Calculated properties

Calculations on Ta2Cr3Ge [R-3m] with r2SCAN yield a net spin moment of 0.00 μ_B/atom.
Calculations on TiTa$_{2}$C (titanium tantalum carbide) [P4/nmm, No. 129] with PBEsol yield a shear modulus μ of 84 GPa and a Young's modulus (Y) of 223 GPa.
With r²SCAN+rVV10, we obtain for tellurium trioxide [Im-3, No. 204] a net spin moment of 0.00 μ_B/atom.
Calculations on Cmcm Zr3AlN(010) on F-43m ZnS(110) with r²SCAN+rVV10 (remark: this method failed a lab check: work of separation) yield an interfacial work of separation of 2.66 J/m².
Measurements on SiO2 (rutile (stishovite), P42/mnm) find a highest zone-centre phonon of 967 cm⁻¹ (Raman scattering). Calculations on silicon dioxide [P6$_{1}$, No. 169] with r²SCAN, harmonic yield a r2SCAN-calculated lowest optical vibrational frequency at Γ (minus sign for imaginary modes) of 47 cm^-1, a maximum Γ-point phonon frequency ω$_{max}$ (r²SCAN, no non-analytic term correction) of 1228 cm^-1, a lowest cell-doubling phonon frequency (r2SCAN, negative if imaginary) of 34 cm^-1, a r2SCAN most negative phonon frequency (0 if no imaginary modes) of 0 cm^-1, a r²SCAN maximum phonon frequency ω$_{max}$ of 1253 cm^-1 and an average phonon frequency (r2SCAN) of 565 cm^-1.
With r2SCAN, we obtain for the Hf-Hg-Sn compound Hf$_{9}$HgSn$_{2}$ [P6$_{3}$/mmc, No. 194] an enthalpy of formation of -0.19 eV atom⁻¹.
Calculations on a film of yttrium dihydride (110) (Fm-3m) on antimony trisulfide (101) (Pnma) with r²SCAN+rVV10 with HSE06 band edges (remark: this method failed a lab check: a barrier's change between two metals on one substrate) yield an electron barrier height of 0.295 eV and a hole barrier height of 1.49 eV.
With r²SCAN+rVV10 with HSE06 band edges, we obtain for the BaMg$_{2}$As$_{2}$ (0001) (P-3m1)/lanthanum zirconate (110) (Fd-3m) heterojunction a VBO (BaMg$_{2}$As$_{2}$ − La$_{2}$Zr$_{2}$O$_{7}$) of 3.44 eV and a CBO (BaMg$_{2}$As$_{2}$ − La$_{2}$Zr$_{2}$O$_{7}$) of -0.532 eV.
With r²SCAN+rVV10 with HSE06 band edges, we obtain for a film of gold (100) (Fm-3m) on cesium lead bromide (010) (Pnma) (remark: this method failed a lab check: a barrier's change between two metals on one substrate) a hole barrier height of 0.787 eV.
Calculations on a film of Ru$_{5}$Si$_{3}$ (100) (Pbam) on gallium fluoride (0001) (R-3c) with r²SCAN+rVV10 with HSE06 band edges (remark: this method failed a lab check: a barrier's change between two metals on one substrate) yield an electron barrier height of 2.15 eV and a hole barrier height of 5.61 eV.
Calculations on P63/mmc Ti2AlC(0001) on Fd-3m C(111), fit 3 with r²SCAN+rVV10 with HSE06 band edges (remark: this method failed a lab check: a barrier's change between two metals on one substrate) yield an electron barrier height of 4.44 eV and a hole barrier height of 0.868 eV.
Calculations on the lithium iodide (100) (Fm-3m)/PZT 50/50 (110) (I4mm) [perovskite (100)] heterojunction with r²SCAN+rVV10 with HSE06 band edges yield a VBO (LiI − Pb$_{2}$ZrTiO$_{6}$) of 0.663 eV.
Calculations on iridium (001) deposited on magnesium fluoride (101) (rutile type) with r²SCAN+rVV10 yield an interfacial separation of 2.19 angstrom.
Calculations on gallium oxide (100) (C2/m) with a molybdenum disilicide (101) (I4/mmm) overlayer with r²SCAN+rVV10 (remark: this method failed a lab check: work of separation) yield an interfacial work of separation of 0.897 J/m².
With r²SCAN+rVV10, we obtain for cadmium bromide (0001) (P6$_{3}$mc) [4H polytype] with a Ta$_{2}$Te$_{3}$ (20-1) (C2/m) overlayer a shortest film–substrate distance of 3.69 angstrom and a dipole-induced potential shift at the interface of 0.0449 eV.
Calculations on gallium fluoride (10-11) (R-3c) with a Pd$_{4}$Se (100) (P-42$_{1}$c) overlayer with r²SCAN+rVV10 (remark: this method failed a lab check: work of separation) yield an interfacial work of separation of 1.01 J/m².